## TiNiGePb in Pmn21
PET-OMat-S (machine-learned potential) results
polycrystalline shear modulus in the Voigt-Reuss-Hill approximation: 29.08 GPa
Hill-averaged Young's modulus: 75.91 GPa
polycrystalline Poisson's ratio ν (Hill average): 0.305
aggregate compressional wave velocity VP: 3.476 km/s
speed of sound (shear waves, polycrystal): 1.840 km/s
Debye characteristic temperature from elastic data: 230.8 K

## lithium niobite (LiNbO₂), under biaxial strain of +0.5% in the (0001) plane
GGA-PBE results
strain energy per atom: 0.644 meV atom⁻¹
mean in-plane stress σ∥ (positive = tensile): 2.532 GPa

## Co₃FeMnNi₃ in P4mm, tetragonal, uniaxial [001] strain of +1.5%
GGA-PBEsol results
atomic volume: 10.6 Å^3/atom

## Sn4Si3C in P3m1
LDA results
remark: doubtful: it includes the strain energy of another functional's geometry
enthalpy of formation: 0.63 eV per atom

## GeSi₂ in I-4m2, tetragonal
PBE0@PBE results
calculated min. direct gap: 1.736 eV

## BiO₆SbTi₂ in Cm, monoclinic
PET-OMat-S (machine-learned potential) results
compression modulus: 57 GPa

## MgO₄Sn₃ in Cm, monoclinic
PBE+D3(BJ) results
softest optical mode frequency at q = 0 (negative if unstable): 30.05 cm⁻¹

## Heusler FeCo2Ge in Fm-3m
LDA results
remark: doubtful
DOS within ~0.2 eV of EF: 1.189 states/eV per atom
spin polarisation in the vicinity of the Fermi level: -63.77 %

## BaSi in Cmcm, orthorhombic, under biaxial strain of +3% in the (001) plane
GGA-PBEsol results
calculated band gap Eg: 0.00 eV

## AuCsF₂ in R-3m, rhombohedral
SevenNet-0 (machine-learned potential) results
atomic volume: 20.9 Å^3/atom

## As₃Sb in Pm, monoclinic
r²SCAN results
atomic volume: 25.2 Å^3/atom

## HfMo₂N₄W in P2/m, monoclinic
GGA-PBE results
DOS within ~0.2 eV of EF: 0.452 states/eV per atom

## hcp Fe in P63/mmc, +3% uniaxial strain along [11-20]
PW91 results
remark: doubtful
calculated band gap Eg: 0.00 eV
measured: unstrained Fe (Im-3m): band gap 0 eV (a metal, no gap)

## HfO₆Zr₂ in C2, monoclinic, uniaxial [001] strain of -1%
HSE06@PBE results
calculated band gap Eg: 6.09 eV

## HfSi₄Ti₂W in Pm, monoclinic, under biaxial strain of +3% in the (010) plane
r²SCAN results
atomic volume: 15.5 Å^3/atom

## CrHf₃N₇Nb₃ in Cm, monoclinic
LDA results
atomic volume: 10.5 Å^3/atom

## 2H delafossite CuGaO₂, under biaxial strain of +1.6% in the (0001) plane
AM05 results
softest optical mode frequency at q = 0 (negative if unstable): 41.62 cm⁻¹

## Mo2SeTe3 in Imm2, +1% biaxial strain in the (010) plane
rev-vdW-DF2 results
lattice constant a: 3.520 Å
lattice constant b: 27.83 Å
c: 6.086 Å
mass density: 7.282 g/cm^3
nearest-neighbor distance averaged over all atoms: 2.680 Å
distance from tellurium to the closest atom in its first coordination shell: 2.729 Å

## GeO₄Pb₃ in Cm, monoclinic
GGA-PBEsol results
remark: doubtful: it includes the strain energy of another functional's geometry
enthalpy of formation: -1.11 eV per atom

## CrBr3, sheet, +1.5% biaxial strain in its plane
optB86b-vdW results
electron affinity: 4.92 eV

## C₂SiW in P3m1, trigonal
r²SCAN results
DOS within ~0.2 eV of EF: 0.249 states/eV per atom
Fermi velocity averaged over the Fermi surface: 4.857 10⁵ m/s

## AlIn₅P₆ in P-4m2, tetragonal
WC results
electron effective mass m*: 0.08 m₀

## Pd2GeSi in P21/m
MACE-MPA-0 (machine-learned potential) results
polycrystalline shear modulus in the Voigt-Reuss-Hill approximation: 49.85 GPa
Hill-averaged Young's modulus: 132.0 GPa
polycrystalline Poisson's ratio ν (Hill average): 0.324
aggregate compressional wave velocity VP: 4.784 km/s
speed of sound (shear waves, polycrystal): 2.439 km/s
Debye characteristic temperature from elastic data: 326.1 K

## ZrAl2Sn in Pmm2
revPBE+SOC results
remark: doubtful
Fermi velocity averaged over the Fermi surface: 4.789 10⁵ m/s

## wurtzite InP in P6₃mc, hexagonal
GGA-PBE results
compression modulus: 60 GPa
measured: InP (zincblende, F-43m): bulk modulus 71.1 GPa (300 K, derived from measured elastic constants, ultrasonic wave velocity)

## CuI₂O₂Sr₂ in I4/mmm, tetragonal, uniaxial [110] strain of -1.6%
PBE+D3(BJ) results
strain energy per atom: 2.076 meV atom⁻¹
stress along the uniaxial loading direction (positive for tension): -1.787 GPa

## GeHfO₄ in Cmmm, orthorhombic, with the lattice vectors of TiGeO₄
GGA-PBE results
remark: without LO-TO splitting
highest phonon wavenumber at q = 0 (without LO–TO splitting): 888 cm⁻¹

## ScInN2 in P4/mmm, +1.12% shear strain between [100] and [001]
r²SCAN results
strain energy per atom: 0.669 meV atom⁻¹
shearing stress: 1.581 GPa

## ordered Ga₀.₇₅Al₀.₂₅As in P3m1, trigonal, uniaxial [0001] strain of +2.4%
PBE0 results
calculated band gap Eg: 1.86 eV
measured: Ga0.75Al0.25As (alloy, F-43m): band gap 1.81 eV (film, 300 K, direct, reflectivity)

## HfO₂ in P4₂/nmc, tetragonal, biaxially strained by +1.5% in the (001) plane, cell otherwise fixed
GGA-PBE results
nearest-neighbor distance averaged over all atoms: 2.076 Å
distance from oxygen to the closest atom in its first coordination shell: 2.076 Å
longest O bond length in the first coordination shell: 2.076 Å

## tetragonal GeO₂, -4.5% [001] uniaxial strain, lateral dimensions fixed
GGA-PBE results
longest Ge bond length in the first coordination shell: 1.934 Å

## HfSn3S7Se in P3m1
SevenNet-0+D3(BJ) (machine-learned potential) results
compression modulus: 33 GPa